Simulation summary

monoclinic La₂AlLuO₆ (space group Pm, no. 6) by MACE-MPA-0 (machine-learned potential) → incompressibility 97 GPa
tetragonal Mg₄MnSe₄Te (space group I4̄, no. 82) by PBEsol → atomic volume 27 Å^3/atom
trigonal CdHgSTe (space group P3m1, no. 156), (112̄0) biaxial strain, ε = +1% by r2SCAN → lattice parameter a 4.425 angstrom, cell length c 7.307 angstrom, crystallographic density Dx 6.400 g/cm^3, ⟨dNN⟩ 2.646 angstrom, d_min(Hg–first shell) 2.579 angstrom, distance from mercury to the furthest atom in its first coordination sphere 2.798 angstrom
orthorhombic BaYCuS₃ (space group Cmcm, no. 63) by HSE06 → calculated bandgap 2.1 eV
CoPd2 (space group Cmcm), spins parallel by OFR2 → net magnetic moment μ 0.9 μB per atom
NaAlTe2 (space group I-42d) by PBEsol → atomic volume 33 Å^3/atom
orthorhombic PtCu₅ (space group Cmmm, no. 65), pressurized to 5 GPa by PBEsol → atomic volume 12 Å^3/atom
Sc4As2SbSe (space group P2/m), +1.2% biaxial strain in the (001) plane by mBEEF → electronic density of states near the Fermi level (within about 0.2 eV) 0.291 states/eV per atom
cubic CaB₆ (space group Pm3̄m, no. 221) by LDA → atomic volume 10 Å^3/atom [expt.: volume = 10.17 Å³/atom (diffraction)]
tetragonal Ba₂IrO₄ (space group I4/mmm, no. 139) by HSE06 → elastic stiffness constant C13 63.65 GPa, elastic stiffness constant C33 195.4 GPa, elastic stiffness constant C44 46.01 GPa
tetragonal V₈Zn (space group I4/mmm, no. 139), uniaxially strained by +1% along [100] by PBEsol → energy relative to the unstrained structure -0.069 meV per atom, stress along the uniaxial loading direction (positive for tension) 0.341 GPa
trigonal CsPdO₆Br (space group P312, no. 149), biaxially strained by +2.25% in the (112̄0) plane, cell otherwise fixed by PBEsol → energy relative to the unstrained structure 5.806 meV per atom, mean in-plane stress σ∥ (positive = tensile) 2.541 GPa